Calculated properties

When hexagonal AsC2Hf4Te (P-6m2, no. 187) is calculated with OFR2, the N(E) within ~0.4 eV of EF is 0.315 states/eV per atom.
We ran vdW-DF-cx on Pb_V in tetragonal rutile vanadium(IV) oxide (substitution level 1/8) (remark: doubtful: it includes the strain energy of another functional's geometry) and found that its substitution energy E_sub is 6.14 eV.
We ran r2SCAN+D3(BJ) on monoclinic Ga2Se2Te3 (C2/m, no. 12) and found that its bulk modulus B is 20 GPa.
We ran DFT-r2SCAN on Se_i× in monoclinic Cd3S3Se2TeZn3 (Cm, no. 8) (36 atoms/cell) and found that its largest atomic shift in the host crystal is 1.937 Å.
When Fe substituting for Cr in CrMnAl (I4mm) (1 in 9) is calculated with PET-OMat-S (machine-learned potential), the substitution energy E_sub is -0.04 eV.
We ran DFT-r2SCAN on a tetragonal CdPb4S5(110) slab (I4, no. 79) (6.5 Å slab) and found that its E_vac − E_CBM is 2.77 eV.
When a neutral Zn vacancy (site 2 of 6) in Mg3Zn8Ga (Cm) (36-atom cell) is calculated with DFT-HSE06, the N(E) within ~0.4 eV of EF is 0.255 states/eV per atom.
When Ag substituting for V in VPd3 (Pm-3m) (1 in 8) is calculated with DFT-HSE06 (remark: doubtful: it includes the strain energy of another functional's geometry), the substitution energy E_sub is 1.11 eV.
We ran DFT-r2SCAN on V_Sc× in tetragonal Cu2ScSi2 (I4/mmm, no. 139) (25 atoms/cell) and found that its avg. 1NN radial relaxation around the defect (+ outward, − inward) is 0.000 Å and its largest atomic shift in the host crystal is 0.058 Å.
When a cubic AgAuPdSn(110) slab (F-43m, no. 216) (9.2 Å slab) is calculated with DFT-r2SCAN, the vacuum work function is 4.47 eV.
We ran EAM (force field) on monoclinic Al2Au6Ni5Pd3 (C2, no. 5) and found that its cell volume per atom is 14.8 A^3/atom.
We ran rVV10 on monoclinic Se10Sn3Ti2 (C2/m, no. 12) and found that its average spacing between adjacent layers is 5.948 Å.
When W_Cd in cadmium(II) telluride (CdTe) (substitution level 1/16) is calculated with DFT-HSE06 (remark: doubtful: the k-mesh, or the interpolation on it, may be too coarse), the net spin magnetisation per cell is 2 μB and the largest single-site spin moment (m_max) is 1.540 μB.
As measured, PdSe2 (puckered pentagonal layered, Pbca) has a work function of 4.88 eV (film, 20 layers, Kelvin probe force microscopy). When a pyrite-type palladium diselenide(001) slab (9.3 Å slab) is calculated with DFT-PBEsol, the vacuum work function is 4.77 eV.
We ran DFT-HSE06 on orthorhombic Sc3Se2Si (Immm, no. 71) and found that its N(E) within ~0.2 eV of EF is 0.268 states/eV per atom.
We ran r2SCAN+rVV10 on a tetragonal Co4Cu(110) slab (I4/m, no. 87) (11.7 Å slab) (remark: doubtful: it includes the strain energy of another functional's geometry) and found that its surface energy is 3.06 J/m^2.
We ran DFT-HSE06 on orthorhombic AlGaHf2Sb4Zr10 (Imm2, no. 44) and found that its calculated band gap Eg is 0.00 eV.
When S_i× in orthorhombic Pb8SSe7 (Pmmm, no. 47) (32-atom host supercell, chemical potentials taken from the elemental phases) is calculated with DFT (LDA) (remark: doubtful: it includes the strain energy of another functional's geometry), the energy of formation is 0.48 eV.
We ran HISS on a trigonal MgSe4Te2Zn5(10-10) slab (P31m, no. 157) (18.5 Å slab) (remark: doubtful: it includes the strain energy of another functional's geometry) and found that its surface energy is 0.29 J/m^2.
We ran DFT (LDA) on a tetragonal AlInZr2(110) slab (P4/mmm, no. 123) (6.5 Å slab) and found that its vacuum work function is 4.04 eV.
When Xe_i× in hexagonal SnYb2 (P63/mmc, no. 194) (36 atoms/cell) is calculated with DFT-r2SCAN, the N(E) within ~0.4 eV of EF is 0.158 states/eV per atom.
We ran SOGGA on orthorhombic Mg2STe (Cmmm, no. 65) and found that its formation enthalpy is -0.99 eV/atom.
We ran DFT-HSE06 on Ge substituting for C (site 2 of 8) in WSi7C8 (Pm) (1 in 16) and found that its N(E) within ~0.4 eV of EF is 0.091 states/eV per atom.
We ran OFR2 on hexagonal CoHf3Sb2Ti3 (P-62m, no. 189) and found that its cell volume per atom is 18.6 A^3/atom.